Simulation summary

formula; space group; system; functional; remark; result; experiment
WSe2–WS2 alloy (40% WS2) doped with Ta to 10^20.61 cm⁻³ and grown at 1100 °C, anion share 0.6 and a hydrogen partial pressure of 10^0 bar; -; -; VASP (PBEsol with hybrid band edges); hydrogen from H2 or its compound with the anion, whichever gives it the lower chemical potential; "log₁₀(p/cm⁻³) 20.61; log10 of the solid solubility limit in atoms/cm³ 20.75; chemical potential excess over saturation -0.0938 eV"; -
Th3GeS2; #139; -; PBE; -; formation energy per atom -1.49 eV/atom; -
B4O5S; #11; -; r²SCAN; -; clamped-ion permittivity ε_∞ computed with the r2SCAN functional 2.74; -
TiScU2Si2; #129; -; r²SCAN; -; formation energy per atom -0.50 eV/atom; -
Mg2SiO4; Fd-3m; -; r²SCAN; -; mean atomic volume 9.3 Å³ per atom; volume = 9.36 Å³/atom (diffraction)
FeSi4P4 (101); #1; -; r2SCAN+rVV10; -; "electron affinity (semilocal DFT) 4.16 eV; semilocal ionization energy 5.44 eV"; -
larnite (calcium orthosilicate); -; -; r²SCAN; -; formation energy per atom -3.31 eV/atom; formation enthalpy = -2255 kJ/mol (β (larnite), 298.15 K)
La3Mg2Sb3O14; R-3m; ion: Cu, by: interstitial; the learned potential PET-MAD (on structures that it relaxed and DFT didn't); -; "Cu interstitial migration energy E_m (machine learning interatomic potential) 1.68 eV; MLIP copper interstitial migration energy for three-dimensional diffusion 2.11 eV"; -
B2 ZnZr; -; -; r²SCAN; -; magnetization M 0.00 μB per atom; -
Tb3Ni4Cd2; R3m; -; r²SCAN; -; formation energy per atom -0.27 eV/atom; -
Pd2TlSe3; #166; -; PBEsol; -; calculated density 7.86 g/cc; -
Ga3InAs4 at +0.45% strain; -; -; VASP (mBJ); -; "log10 of the direct Auger recombination coefficient for electrons -29.73 cm⁶/s; height of the lowest X or L valley 0.459 eV"; -
Ru2Ta7Lu (001); #123; -; r²SCAN; -; surface formation energy 2.12 J/m2; -
SiC: 4H-SiC with 2 N added and 3 C removed, in charge state +2, structure e0cf82; -; -; our DFT code (PBEsol); -; energy relative to the starting structure 0.00 eV; -
GaAs, doped with 10^18.93 cm⁻³ Zn, grown at 750 °C with anion share 0.5; -; -; VASP (PBEsol); -; "log₁₀(p/cm⁻³) 18.93; acceptor level measured from the valence-band edge 0.0212 eV; log10(compensating charge concentration [cm^-3]) 13.29; chemical potential excess over saturation -0.736 eV"; -
V2Si2O9; #8; -; r²SCAN; -; clamped-ion permittivity ε_∞ computed with the r2SCAN functional 2.53; -
InLiF4; #60; -; r²SCAN; -; mean atomic volume 11.5 Å³ per atom; volume = 11.54 Å³/atom (diffraction)
Ga2SiO5; #2; -; PBEsol; -; mean atomic volume 10.1 Å³ per atom; -
CaLi2SiSe4; #121; -; HSE06; -; computed minimum direct band gap 2.74 eV; -
Zn3Hg2Cu6S9; #119; -; r²SCAN; -; mean atomic volume 18.7 Å³ per atom; -
PbPd2Li (111); #225; -; r²SCAN; perhaps lowered by a distortion; surface formation energy 0.83 J/m2; -
Sm2SrS2F4; #12; -; PBEsol; -; mean atomic volume 16.9 Å³ per atom; -
Ga4PSb3/Ga3InAs4 (cation first, ε = +1% in Ga3InAs4); -; -; PBEsol; -; magnitude of the barrier strain 2.00 %; -
tribarium diarsenate; #166; -; DD-r2SCANH with spin-orbit coupling; -; energy by which the lowest direct gap exceeds the band gap with the DD-r2SCANH functional 0.21 eV; -
Li3BaInO4; P42/m; -; r²SCAN; -; "calculated density 4.85 g/cc; ΔE vs. competing phases 38 meV per atom; cohesive energy 4.40 eV/atom"; -
Nb3Se2S4; #187; -; PBE; -; magnetization M 0.00 μB per atom; -
CuMnCaP2; #156; -; r2SCAN+rVV10; -; mean atomic volume 17.9 Å³ per atom; -
γ-Nb4N3; I4/mmm; -; r²SCAN; -; mean atomic volume 11.9 Å³ per atom; -
HfSiAs; P4/nmm; -; r²SCAN; -; magnetization M 0.00 μB per atom; -
Ca2SiB2O7; #113; -; a hybrid's calculation of manganese's light (HSE06 ΔSCF on r2SCAN+U's structure, scaled to measurement); -; E_em(Mn²⁺) 2.13 eV; -
Ti3Mo2Si3; P63/mcm; -; r²SCAN; -; formation energy per atom -0.68 eV/atom; -
beryllium tungstate; #216; -; PBEsol; -; calculated density 3.57 g/cc; -